Within optB86b-vdW, hexagonal aluminum monosulfide (AlS) in P6₃/mmc is found to have a sliding energy barrier of 1.15 meV/Å² and an energy barrier for interlayer sliding at the more resistant gap if two exist of 1.15 meV/Å².
The (11-20) surface of BaCu2SnS4 in P3121 was studied in r²SCAN+rVV10 (remark: may be polar), where its surface energy σ equals 0.69 J m⁻².
monoclinic lithium fluorosulfonate (LiSO₃F) in C2/m was studied in r2SCAN meta-GGA, where its volumetric mass density equals 2.26 g cm⁻³, its decomposition energy (negative if stable) equals -34 meV per atom and its E_coh equals 4.22 eV per atom.
Within vdW-DF3-opt2, monoclinic scandium sesquichloride (Sc₂Cl₃) in C2/m is found to have an E_f of -1.95 eV per atom.
BaCu2GeS4 in P3121 was studied in r²SCAN+rVV10, where its E_f equals -0.98 eV per atom.
Within r2SCAN meta-GGA, the (112̄0) surface plane of hexagonal ZrTiAl in P6₃/mmc is found to have a work function of 4.20 eV.
CuCd2InSe4 in I-42m was studied in r²SCAN+rVV10, where its volumetric mass density equals 5.69 g cm⁻³, its decomposition energy (negative if stable) equals 8 meV per atom and its E_coh equals 3.15 eV per atom.
tetragonal LiBeAs in P4/nmm was studied in r2SCAN meta-GGA, where its net magnetization equals 0.00 Bohr magnetons per atom.
monoclinic RaMo(AsO₄)₂ in C2/m was studied in r²SCAN+U, where its V/N equals 15.6 Å^3/atom.
rhombohedral potassium bismuth sulfide (KBiS₂) in R3̄m was studied in r²SCAN+rVV10, where its lowest antisite pair formation energy equals 1.15 eV.
Hg2TeBr3 in P21/c was studied in HSE06 hybrid DFT, where its calculated direct band gap equals 2.74 eV. In experiments on it, the band gap is 2.03 eV (optical absorption edge).
CsBiHgSe3 in Cmcm was studied in r²SCAN+rVV10, where its V/N equals 31.8 Å^3/atom.
Within HSE06 hybrid DFT, NdNbO4 in C2/c (remark: 4f levels left out) is found to have a calculated direct band gap of 5.36 eV.
triclinic Ca₈La₈Co₇PdNb₈O₄₈ in P1 was studied in r²SCAN+U, where its net magnetization equals 0.04 Bohr magnetons per atom.
The (101̄) surface plane of triclinic MgVO₃ in P1̄ (on: anion) was studied in r²SCAN+U, where its adsorption energy of atomic hydrogen on a surface anion equals -0.41 eV.
monoclinic K₂Ti₈O₁₇ in C2/m was studied in r²SCAN+U, where its V/N equals 13.2 Å^3/atom.